Computed values

crystal  space group  system  functional  result  observed
MoWS3Se  No. 31  2D form, 3 layers  rVV10  calculated direct gap Eg,dir 0.887 eV  -
Mg3S2Se  Cc  (010) surface, 18.3 Å film  HSE06  calculated direct gap Eg,dir 4.018 eV  -
K4RbF5  No. 12  (100) facet, 11.0 Å film  LDA  calculated direct gap Eg,dir 3.914 eV  -
PdPb2Cl6  No. 14  (001) facet, 12.1 Å film  HISS+SOC  calculated direct gap Eg,dir 3.718 eV  -
ZrHfSSe3  No. 8  2D form, 1 layer  rVV10  calculated direct gap Eg,dir 0.664 eV  -
TiRb2Br4I2  No. 12  -  HSE06  calculated direct gap Eg,dir 2.362 eV  -
GaIn4As4Sb  No. 8  (010) facet, 4.3 Å film  HISS  calculated direct gap Eg,dir 2.385 eV  -
AuBa2P  No. 160  (11-20) facet, 6.8 Å film  HSE06  calculated direct gap Eg,dir 1.243 eV  -
Ga2InP3  No. 5  -  r²SCAN  calculated direct gap Eg,dir 1.767 eV  -
CuBaPS4  No. 82  (100) facet, 16.9 Å film  AM05  calculated direct gap Eg,dir 2.343 eV  -
GeSb2Se4  No. 160  2D form, 1 layer  HSE03  calculated direct gap Eg,dir 0.575 eV  -
CdCl2  R-3m  sheet, 1 layer  HSE06@PBE  calculated direct gap Eg,dir 5.311 eV  bulk CdCl2 (R-3m): band gap 6.4 eV (single crystal, near-normal-incidence reflectance)
MgCd2O3  Cmc21  (100) surface, 15.8 Å film  sX-LDA  calculated direct gap Eg,dir 2.134 eV  -
MgGeN2  No. 122  (110) facet, 6.6 Å film  PBEsol  calculated direct gap Eg,dir 1.876 eV  MgGeN2 (Pna21): band gap 4.28 eV (film, optical transmittance)
ZrSn2S4Se2  C2/m  sheet, 2 layers  HISS  calculated direct gap Eg,dir 2.188 eV; directional harmonic mean hole mass ⟨1/mh*⟩⁻¹ 0.497 m_e  -
RbZnP  P-6m2  -  HSE06  calculated direct gap Eg,dir 1.433 eV; directional harmonic mean hole mass ⟨1/mh*⟩⁻¹ 0.268 m_e  -
HgCdMgS3  -  thin (010)-oriented layer, about 8 Å thick ({100} on the underlying tetragonal axes), with Te for the outermost S  WC  calculated direct gap Eg,dir 0.997 eV  -
SrTe  No. 194  (10-10) facet, 4.0 Å film  evGW0@PBEsol  calculated direct gap Eg,dir 4.104 eV  bulk SrTe (Fm-3m): smallest direct gap 3.6 eV (optical spectroscopy)
KCN  No. 9  (010) facet, 4.4 Å film  HSE12  calculated direct gap Eg,dir 7.365 eV  -
Pd2La2O5  No. 84  (110) facet, 9.4 Å film  HISS  calculated direct gap Eg,dir 2.837 eV  -
HgCd2MgTe4  No. 160  (11-20) facet, 9.2 Å film  r²SCAN  calculated direct gap Eg,dir 1.709 eV  -
Sn2SrTe3  No. 26  (110) facet, 12.1 Å film  BEEF-vdW  calculated direct gap Eg,dir 1.158 eV  -
Ag3Te  No. 221  (311) facet, 7.7 Å film  HSE06  calculated direct gap Eg,dir 0.671 eV  -
chalcopyrite GaInSb2  -  -  HSE06  calculated direct gap Eg,dir 0.462 eV  Ga0.5In0.5Sb (alloy, F-43m): band gap 0.43 eV
MoTaSe3Te  No. 8  2D form, 1 layer  HSE06+D3(BJ)  calculated direct gap Eg,dir 0.527 eV  -
MgCa5S6  No. 12  -  HSE06  calculated direct gap Eg,dir 4.196 eV  -
MgCd2S3  Cmc21  -  r²SCAN-L  calculated direct gap Eg,dir 2.164 eV  -
NiFr2Cl6  No. 225  -  EV93  calculated direct gap Eg,dir 1.052 eV  -
PtCaH4  -  thin (001)-oriented layer, about 10 Å thick (on the ordered crystal's own axes)  TM  calculated direct gap Eg,dir 1.631 eV  -
TaMg2N3  No. 12  (010) facet, 9.2 Å film  HSE06  calculated direct gap Eg,dir 1.481 eV  -
ZrSnS4  C2/m  sheet, 1 layer  rev-vdW-DF2  calculated direct gap Eg,dir 1.512 eV  -
RaSr2S3  P-3m1  -  HISS  calculated direct gap Eg,dir 4.003 eV; directional harmonic mean hole mass ⟨1/mh*⟩⁻¹ 0.643 m_e  -